Simulation summary

Formula & Symmetry & Case & Theory & Remark & Result & experiment \\
\hline
Cd1 Hg1 Se2 & P$\bar{4}$m2 & biaxially strained by +0.5% in the (001) plane & r2SCAN meta-GGA & doubtful: the gap is so narrow that the bands may be crossed or inverted & calculated smallest direct gap 0.116 eV & - \\
Ru & Im-3m & - & GGA-PBE & - & density of states within about 0.2 eV of the Fermi level 2.041 states/eV per atom; mean Fermi velocity 3.598 10⁵ m/s & - \\
TaMoTe4 & P-6m2 & - & DFT-LDA & - & density of states within about 0.2 eV of the Fermi level 0.565 states/eV per atom & - \\
Mo1 O6 W1 & P2$_1$ & - & GGA-PBEsol & doubtful & mean distance to the nearest neighbour 1.786 Å & - \\
Co1 Ru1 & R$\bar{3}$m & - & GGA-PBEsol & doubtful & density of states within about 0.2 eV of the Fermi level 1.395 states/eV per atom; spin polarisation near the Fermi level 3.07 %; largest spin moment on one atom 0.638 μB & - \\
O6 Pb2 Ru1 Ta1 & Fm$\bar{3}$m & biaxially strained by -3% in the (111) plane & PET-OMat-S (machine-learned potential) & - & volume 12.8 Å³/atom & - \\
Cd1 Mg1 O3 Zn1 & P$\bar{3}$m1 & biaxially strained by -1% in the (11$\bar{2}$0) plane & GGA-PBEsol & - & energy relative to the unstrained cell 2.091 meV/atom; mean in-plane stress, positive in tension -2.799 GPa & - \\
AgBiO2 & R-3m & - & SevenNet-0 (machine-learned potential) & - & lowest optical phonon at the zone centre (negative if imaginary) -41.07 cm⁻¹ & - \\
N4 Nb3 Ta1 & P$\bar{6}$m2 & biaxially strained by +1.5% in the (0001) plane & SCAN & doubtful & density of states within about 0.2 eV of the Fermi level 0.074 states/eV per atom & - \\
Na$_4$SnO$_4$ (sodium orthostannate) & P$\bar{1}$ & - & PET-OMAD-S (machine-learned potential) & - & volume 15.1 Å³/atom & volume 15.05 Å³/atom (293 K, diffraction) \\
NaTlZn2F6 & Pmm2 & at 5 GPa & GGA-PBEsol & - & lattice constant a 3.983 Å; lattice constant b 7.958 Å; lattice constant c 3.992 Å; density 6.194 g/cm³; mean distance to the nearest neighbour 2.117 Å; shortest distance from Tl to its first shell of neighbours 2.811 Å & - \\
B1 indium phosphide & - & - & DFT-LDA & - & volume 20.0 Å³/atom & InP (F-43m): volume 25.03 Å³/atom (diffraction) \\
Ti2WCN2 & P3m1 & - & GGA-PBEsol & - & volume 9.7 Å³/atom & - \\
WTe$_2$ (tungsten ditelluride) & - & sheet, uniaxially strained in-plane by +0.8%, normal to a shortest lattice vector & HSE06@PBE & doubtful: the step to a band edge, which was taken from another method's bands, may not hold here & ionization energy 4.84 eV & - \\
B2 nickel monoaluminide & - & - & MACE-MPA-0 (machine-learned potential) & - & longitudinal speed of sound in a polycrystal 6.678 km/s; transverse speed of sound in a polycrystal 3.437 km/s; elastic Debye temperature 500.5 K & - \\
S4 V1 W1 & P$\bar{6}$m2 & - & GGA-PBEsol & - & net magnetic moment 0.07 μB/atom & - \\